DFT results

formula  space group  system  functional  remark  result  observed
MoCoAl  F-43m  -  r2SCAN  -  modulus of rigidity (G) 94 GPa; E-modulus 242 GPa  -
Gd2 O2 Se2 V1  R-3m  (01-12) facet  r2SCAN  -  surface energy σ 0.92 J/m2  -
F35 N2 O1 P7  P3m1  -  DD-r²SCANH  -  calculated energy band gap 12.09 eV  -
Ba6 Ni2 O18 Sr1 W3  P-3m1  -  r2SCAN  -  atomic volume 14.1 Å3/atom  -
As2 Mo2 Ta4 W1  I4/mmm  -  r²SCAN+rVV10  -  E_f -0.24 eV atom⁻¹  -
B1 Ga3 Nb2 Zr3  P63/mcm  -  r2SCAN  -  E_f -0.63 eV atom⁻¹  -
In1 N6 Re3  R32  -  r2SCAN  -  magnetization M 0.00 μB/atom  -
Li1 N5 Ta3 Ti1  Pmm2  (011) facet  r2SCAN  -  surface energy σ 2.25 J/m2  -
Ge17Se2  P21/m  -  r²SCAN+rVV10  -  elongation ratio of the Wulff shape 1.04; flatness of the equilibrium crystal habit 4.38; surface area fraction of the dominant form on the equilibrium crystal shape 69 %; Wulff-averaged surface energy 0.47 J/m2; E_f of a 5 nm nanoparticle 0.102 eV atom⁻¹; sphericity of the Wulff shape 0.64  -
Ca1 Si8 Te24 Y7  P312  (0001) facet  r²SCAN+rVV10  -  surface energy σ 0.13 J/m2  -
CoNiZn  P-3m1  -  r2SCAN  the magnetic order is undecided  magnetization M 0.00 μB/atom  -
Cu4 Mg1 Sc4 Zn1  P4/m  (211) facet  r2SCAN  -  surface energy σ 1.32 J/m2  -
B2 Ti1 W1  Amm2  hydrogen interstitial  r2SCAN  -  binding energy of a single interstitial H atom -0.82 eV; relaxation volume Ω_rel of an interstitial hydrogen atom 2.2 Å^3; M_tot(host cell + one H atom) − M_tot(host cell) 0.00 μ_B  -
Sc3Hf2B4N3  P63mc  -  r2SCAN  -  magnetization M 0.00 μB/atom  -
Cs2 Cu2 O6 Sn1 Ti1  P2/c  -  r²SCAN+rVV10  -  bulk elastic modulus 36 GPa  -
Cd2 In2 Te5  C2  -  r²SCAN+rVV10  -  atomic volume 35.0 Å3/atom  -
In5 La5 O24 Sr4 Ta2  P1  (011) facet  r2SCAN  -  surface energy σ 1.08 J/m2  -
Al1 Be4 C2 N1  P3m1  -  r²SCAN+rVV10  -  magnetization M 0.00 μB/atom  -
Al12 Zn1  P63/m  (0001) facet, slab: large  r2SCAN  -  r²SCAN ΔE_ads(F) -1.41 eV  -
Ba25 O32 Ra7  R-3m  -  r2SCAN  -  E_f -2.71 eV atom⁻¹  -
WAs2Te2  P3m1  -  optB86b-vdW  -  E_f -0.01 eV atom⁻¹  -
La1 Rh1 Si1  P4/nmm  -  r2SCAN  -  density ρ 6.78 g/cm3; cohesive energy 5.68 eV atom⁻¹; electronic density of states at the Fermi level N(EF) 0.166 per eV per atom  -
N2 Zr3  R-3c  (11-23) facet  r2SCAN  -  surface energy σ 1.95 J/m2  -
wurtzite manganese(II) oxide  -  -  r2SCAN  -  atomic volume 12.8 Å3/atom  volume = 13.26 Å³/atom (diffraction)